Calculated properties

compound; space group; case; theory; remark; result; measured
Ba₂ZrRuO₆; P4/mmm, no. 123; -; GGA-PBEsol; not the ground state; enthalpy of formation -2.61 eV atom⁻¹; -
Ni₃AgAl₄; Cmmm, no. 65; biaxial ε_∥ = -1.5%, (001) plane; CHGNet 0.3.0 (machine-learned potential); -; "strain energy per atom 1.862 meV per atom; average in-plane stress (tensile positive) -1.158 GPa"; -
wurtzite GaN; P63mc; +1% uniaxial strain along [11-20]; HSE06@PBE; -; calculated band gap 2.86 eV; unstrained GaN (hexagonal, P63mc): band gap = 3.4 eV
GeCo; Pm-3m; spins alternating (111) planes; r²SCAN; -; max. atomic spin moment m_s 0.000 μ_B; -
ThCo₂H₂; P6/mmm, no. 191; -; optB86b-vdW; -; electronic DOS in a window of about ±0.2 eV centered on the Fermi energy 0.727 states/eV per atom; -
L10 FeNi; P4/mmm; +2% biaxial strain in the (001) plane; GGA-PBEsol; without LO-TO splitting; ω_max(Γ) 298 1/cm; -
Sr₂HfSnO₆; Fm3̄m, no. 225; -; GGA-PBEsol; -; electron band mass 0.35 m_0; -
CaTaFe4; F-43m; +2% biaxial strain in the (001) plane; GGA-PBEsol; doubtful; strain energy per atom 6.092 meV per atom; -
K₂BaGeO₄; I4̄, no. 82; under 12 GPa pressure; WC; -; electron band mass 0.42 m_0; -
B20 manganese monosilicide; -; biaxial ε_∥ = +0.5%, (001) plane; GGA-PBE; -; net magnetic moment μ 0.49 Bohr magnetons per atom; unstrained MnSi (cubic B20, P213): saturation moment per atom = 0.2 μB (single crystal, SQUID magnetometry)
19H-silicon carbide; -; uniaxially strained by +1.5% along [0001]; GGA-PBEsol; -; average volume per atom 10.5 Å³/atom; unstrained SiC (P3m1): volume = 10.34 Å³/atom (diffraction)
Li₂BiAsF₁₂; P1̄, no. 2; -; SevenNet-l3i5 (machine-learned potential); -; lowest optical-branch frequency at the BZ center (negative for an imaginary mode) 53.17 1/cm; -
CoPt₃Cu₂; P3m1, no. 156; biaxial ε_∥ = -1.5%, (112̄0) plane; PET-OMat-S (machine-learned potential); -; average volume per atom 13.6 Å³/atom; -
ordered In₀.₇₅Al₀.₂₅P₀.₇₅As₀.₂₅; Amm2, no. 38; -; LDA; -; average volume per atom 19.5 Å³/atom; -
ordered Hf₀.₂₅Zr₀.₅Ti₀.₂₅N; C2, no. 5; -; SevenNet-l3i5 (machine-learned potential); -; "polycrystalline shear wave velocity 3.888 km/s; Debye temperature from elastic constants 571.1 K"; -
tin dioxide; -; free-standing 2D crystal; GGA-PBE; -; in-plane ⟨Y_2D⟩ 119.3 N/m; -
ordered HgS₀.₅Se₀.₅; P3m1, no. 156; biaxial ε_∥ = -3%, (0001) plane; Stillinger-Weber (force field); -; "strain energy per atom 15.31 meV per atom; average in-plane stress (tensile positive) -3.134 GPa"; -
A-type neodymium oxide; -; +1.5% (0001) biaxial strain, out-of-plane dimension fixed; PET-OMat-S (machine-learned potential); -; "strain energy per atom 7.010 meV per atom; average in-plane stress (tensile positive) 4.633 GPa"; -
BaAg₂GeS₄; I4̄2m, no. 121; +3% (001) biaxial strain, out-of-plane dimension fixed; LAK; -; electron band mass 0.25 m_0; -
ordered SnS₁.₅Te₀.₅; C2, no. 5; -; PBE+D3; -; calculated lowest direct band-gap energy E_dir 1.500 eV; -
In₃PAsSb; Cm, no. 8; -; PET-OMat-S (machine-learned potential); -; bulk elastic modulus 45 GPa; -
Pb2ZrHfO6; P4/mmm; on the lattice of Pb2ZrTiO6; GGA-PBE; -; bulk elastic modulus 216 GPa; -
ordered AlP₀.₅As₀.₅; Pmn2₁, no. 31; -; GW (G0W0@PBE); -; calculated lowest direct band-gap energy E_dir 2.049 eV; -
manganese telluride; P6₃/mmc, no. 194; -; GGA-PBEsol; "not the ground state; doubtful"; "density ρ 7.533 g/cm³; ⟨d_NN⟩ 2.740 angstrom; a-axis length 4.096 angstrom; lattice parameter c 5.539 angstrom; avg. NN distance at the Te site (6 neighbors) 2.740 angstrom"; MnTe (hexagonal, P63/mmc): density = 6 g/cm³ (298 K)
titanium dioxide; Fm3̄m, no. 225; lattice fixed to that of ZrO₂; LAK; -; calculated band gap 1.40 eV; unstrained TiO2 (phase not stated): band gap = 3.3 eV
Mn₄ZnAlO₈; F4̄3m, no. 216; -; PBE+U; -; max. atomic spin moment m_s 4.230 μ_B; -
LaYCu₂O₄; C2/m, no. 12; -; GGA-PBE; -; average volume per atom 17.0 Å³/atom; -
BaPb₃; R3̄m, no. 166; uniaxially strained by +1% along [0001]; PET-MAD-S 1.6 (machine-learned potential); -; "strain energy per atom 0.469 meV per atom; σ (uniaxial, tension positive) 0.446 GPa"; -
Nb₂CN; P4/nmm, no. 129; -; r²SCAN; -; "a-axis length 3.138 angstrom; lattice parameter c 8.936 angstrom; density ρ 7.994 g/cm³; ⟨d_NN⟩ 2.205 angstrom; minimum distance from N to its nearest neighbors 2.219 angstrom; maximum first-shell bond length around nitrogen 2.268 angstrom"; -
ordered MoSe₀.₅Te₁.₅; P3m1, no. 156; biaxial ε_∥ = +1.2%, (0001) plane; GW (G0W0@PBEsol); -; calculated lowest direct band-gap energy E_dir 1.021 eV; -
WSiC₂; P6₃mc, no. 186; biaxial ε_∥ = -3%, (0001) plane; GGA-PBE; -; strain perpendicular to the (0001) plane 1.504 %; -
rock-salt ScAs; Fm-3m; -1% biaxial strain in the (001) plane; GGA-PBE; -; average volume per atom 20.3 Å³/atom; unstrained ScAs (Fm-3m): volume = 20.39 Å³/atom (diffraction)